Calculated properties

| crystal | symmetry | case | measured | functional | remark | result |
|---|---|---|---|---|---|---|
| Si3CGe2 | #119 | -2.4% axial strain in the [110] direction | - | PBEsol | - | lowest Γ-point phonon frequency excluding acoustic modes (imaginary reported as negative) 79.54 cm^-1 |
| Cs2RbIrH6 | #225 | - | - | r2SCAN | - | ε(0) 8.1 |
| Tl2Ga2Se3Te | #160 | - | - | SCAN+rVV10 | - | E_f -0.31 eV per atom |
| Ir2As2TeSe | #4 | - | - | r2SCAN | - | E_f -0.53 eV per atom |
| Cs2KInBr4 | #10 | - | - | r2SCAN | doubtful | orientationally averaged effective hole mass (harmonic average) 1.344 m0 |
| Ta2Se | #129 | under uniaxial strain of +2.4% in the [100] direction, other dimensions fixed | - | HSE06+D3(BJ) | - | density of electronic states g(E) within roughly 0.2 eV on either side of the Fermi level 0.409 states/eV per atom; elastic strain energy 9.156 meV/atom; uniaxial stress σ (positive in tension) 6.783 GPa |
| MgHg2ZnTe4 | #156 | +2.25% [11-20]/[0001] shear strain | - | r2SCAN | without LO-TO splitting | highest Γ-point phonon frequency 262 cm^-1 |
| Mg3BN3 | #194 | -1.5% axial strain in the [1-100] direction | Mg3BN3 (hexagonal, Mg3BN3(I), low-pressure phase, P63/mmc): density = 2.39 g/cm³; unstrained Mg3BN3 (P63/mmc): a = 3.545, c = 16.035 Å (diffraction) | r2SCAN | - | a 3.502 Å; c-axis length 16.03 Å; ρ_calc 2.425 g/cm³; average nearest-neighbour interatomic distance 1.737 Å; minimum first-shell distance around N 1.339 Å; maximum first-shell bond length around nitrogen 2.041 Å |
| CuAgBi | #186 | lattice parameters set to CuInBi values | - | MS2 | - | density of electronic states g(E) within roughly 0.2 eV on either side of the Fermi level 0.416 states/eV per atom |
| GdLuCo2Si2 | #74 | - | - | PBEsol | - | magnetic moment per atom 1.23 μB per atom |
| Sr2Fe2OSe2F2 | I4/mmm | at 8 GPa | - | PBEsol | - | lowest Γ-point phonon frequency excluding acoustic modes (imaginary reported as negative) 101.7 cm^-1 |
| Ta2HfW5 | Pmm2 | - | - | HSE06 | - | density of electronic states g(E) within roughly 0.2 eV on either side of the Fermi level 0.706 states/eV per atom |
| MgBe4S2Se3 | #160 | - | - | PET-OMAD-S+D3(BJ) (machine-learned potential) | - | lowest Γ-point phonon frequency excluding acoustic modes (imaginary reported as negative) 11.28 cm^-1 |
| ScPtPdIn | F-43m | - | - | MACE-MPA-0 (machine-learned potential) | - | Voigt–Reuss–Hill shear modulus 27.34 GPa; Young's modulus E in the Hill approximation 76.22 GPa; elastic stiffness c11 126.3 GPa; elastic stiffness c12 116.3 GPa; elastic stiffness c44 68.99 GPa; ν_VRH 0.394 |
| ScMn5 | #216 | - | - | WC | not the ground state; doubtful: it includes the strain energy of another functional's geometry | E_f 0.59 eV per atom |
| CsMg4PAs2 | #123 | biaxial ε∥ = -2%, (100) plane | - | vdW-DF3-opt1 | - | volume 24.7 Å³ per atom |
| CuSiSO2 | #26 | at 4 GPa | - | r²SCAN+rVV10 | doubtful: the k-mesh, or the interpolation on it, may be too coarse | max. atomic spin moment ms 0.255 Bohr magnetons |
| SrCd2TeO6 | R-3 | - | - | HSE06 | - | volume 13.9 Å³ per atom |
| hexagonal MoTe2 | - | +1.2% [11-20]/[0001] shear strain | MoTe2 (P63/mmc): smallest direct gap = 1.06 eV (roughly, as the A exciton's energy, at an unstated temperature, by spectroscopic ellipsometry, on exfoliated multilayer flakes) | HSE06 | - | theoretical smallest valence-to-conduction band gap at the same k-point 1.421 eV |
| ordered Ga0.2Al0.8P | #160 | - | - | PBEsol | - | linear birefringence (e-ray index minus o-ray index) -0.011 |
| NiPS | P3m1 | - | - | LDA | - | theoretical band gap 0.00 eV |
| LiPtIn2 | #225 | - | - | LDA | - | density of electronic states g(E) within roughly 0.2 eV on either side of the Fermi level 0.243 states/eV per atom; average electron speed at the Fermi level 10.98 10⁵ m/s |
| HfTeSe | #12 | - | - | rVV10 | - | density of electronic states g(E) within roughly 0.2 eV on either side of the Fermi level 0.118 states/eV per atom |
| YScZn2 | #225 | - | - | HSE06 | without LO-TO splitting | highest Γ-point phonon frequency 189 cm^-1 |
| Hg3NBr3 | #6 | - | - | r2SCAN | - | theoretical band gap 0.59 eV |
| LaAu3Cu2 | #191 | - | - | MACE-MPA-0 (machine-learned potential) | without LO-TO splitting | highest Γ-point phonon frequency 200 cm^-1 |
| InAlB2P4 | Pmm2 | - | - | HSE06 | - | volume 16.7 Å³ per atom |
| Sr2Sc3InO8 | #8 | biaxial ε∥ = +0.75%, (100) plane | - | HSE06 | without LO-TO splitting | highest Γ-point phonon frequency 654 cm^-1 |
| YRh2Sn | #139 | - | - | PBEsol | - | Debye temperature ΘD from the average sound velocity 308.0 K |
| MoNb2CN2 | I4/mmm | - | - | MACE-MPA-0 (machine-learned potential) | - | volume 11.2 Å³ per atom |
| InBNP | #26 | - | - | MACE-MPA-0 (machine-learned potential) | - | lowest Γ-point phonon frequency excluding acoustic modes (imaginary reported as negative) 59.90 cm^-1 |
| Y3Sb2Te | #164 | - | - | PET-OMat-S (machine-learned potential) | - | E_f -1.26 eV per atom |